DFT results

SrAu2In2 [P4/nmm]
functional: r²SCAN
volumetric mass density: 9.443 g cm⁻³
average nearest-neighbor distance: 2.908 Å
lattice parameter a: 4.730 Å
c-axis length: 11.18 Å
In-site bond distance averaged over the first neighbor shell: 2.764 Å

Nb16AgAu [C2/m]
functional: PET-MAD-S 1.6 (machine-learned potential)
remark: without LO-TO splitting
highest-frequency Γ mode without LO–TO splitting: 207 cm-1

C20H12I2N4O4 [Cc]
functional: rVV10
atomic volume: 11.6 A^3/atom

MnFe3 [P-6m2]
functional: PET-OMat-S (machine-learned potential)
atomic volume: 10.2 A^3/atom

C20H14N2S6 [P2_1/c], pressurized to 4.5 GPa
functional: rVV10
atomic volume: 9.9 A^3/atom
experimental value: C20H14N2S6 (P21/c) at ambient pressure: volume = 12.11 Å³/atom (271 K, diffraction)

Rb2GeBr3Cl2I [P1]
functional: optB88-vdW
remark: doubtful: it includes the strain energy of another functional's geometry
E − E(Cm order, 60% unlike pairs): -4.858 meV/atom

RbSnTe2 [I4/mcm]
functional: HLE17
calculated band gap: 0.00 eV

Th4N2Bi2SO [C222], (100) plane strained biaxially by +1%
functional: PBEsol
atomic volume: 23.0 A^3/atom

In2SbAs [P-6m2]
functional: r²SCAN
lattice parameter a: 4.099 Å
c-axis length: 21.36 Å
volumetric mass density: 6.831 g cm⁻³
average nearest-neighbor distance: 2.918 Å
distance from arsenic to the closest atom in its first coordination shell: 2.832 Å
longest center-to-vertex distance in the As coordination polyhedron: 2.935 Å

BaSrZr2O6 [Imm2], -2% uniaxial strain parallel to [100]
functional: AM05
remark: doubtful
hole conductivity effective mass (directional harmonic mean): 2.344 m₀

Ti5Pb [Cmmm], +1% (001) biaxial strain, out-of-plane dimension fixed
functional: EAM (force field)
remark: doubtful: it relaxed to a cell whose proportions differ from the given one's by over 8%
strain energy: 2.706 meV/atom
mean in-plane stress σ_∥ (positive = tensile): 2.051 GPa

ScCu3P2 [P-3m1], using the YCu3P2 cell parameters
functional: r2SCAN+rVV10+SOC
electronic DOS in a window of about ±0.2 eV centered on the Fermi energy: 0.083 states/eV per atom

AgAu5Cu [Imm2]
functional: r²SCAN
ΔH_f: -0.03 eV per atom

BaAu2 [P6/mmm], using the BaGe2 cell parameters
functional: PBEsol
electronic DOS in a window of about ±0.2 eV centered on the Fermi energy: 0.476 states/eV per atom
elastic tensor component C11: 130.7 GPa
elastic tensor component C12: 138.6 GPa
elastic tensor component C13: 41.31 GPa
elastic tensor component C33: 59.93 GPa
elastic tensor component C44: 13.42 GPa

Ag3Zn [Pm-3m], using the Ag3Hg cell parameters
functional: WC
electronic DOS in a window of about ±0.2 eV centered on the Fermi energy: 0.288 states/eV per atom
average Fermi velocity: 11.47 10⁵ m/s

RuAuCu4 [Pmmm]
functional: PET-OMat-S (machine-learned potential)
lowest q = 0 optical phonon frequency ν_opt (minus sign if imaginary): 57.46 cm-1